Calculated properties

PET-OMat-S (machine-learned potential) run on Cd1 Mn1 Te2 [P3m1, trigonal], at 1.5 gigapascals finished: cell volume per atom = 32.8 Å³ per atom
MEAM (force field) run on CoCu [Fd-3m] finished: cell volume per atom = 11.6 Å³ per atom
PET-OMat-S (machine-learned potential) run on Mo1 N2 Ru2 Ti1 [P4mm, tetragonal] finished: cell volume per atom = 12.0 Å³ per atom
r²SCAN+D4 run on GaBNP [P-6m2] finished: cell volume per atom = 16.5 Å³ per atom
PBE+SOC run on Se [Pm3̄m, cubic] finished: cell volume per atom = 23.8 Å³ per atom; vs experiment: Se (P21/c): volume = 30.13 Å³/atom (diffraction)
MACE-MPA-0+D3(BJ) (machine-learned potential) run on O7 Sc3 Ta1 [C222₁, orthorhombic], +0.8% (010) biaxial strain finished: cell volume per atom = 11.9 Å³ per atom
CHGNet 0.3.0 (machine-learned potential) run on Na2 Nb1 O6 Os1 [R3̄, rhombohedral] finished: cell volume per atom = 11.9 Å³ per atom
SevenNet-l3i5 (machine-learned potential) run on TiSiO4 [Cmmm], +3% uniaxial strain along [001] finished: cell volume per atom = 9.4 Å³ per atom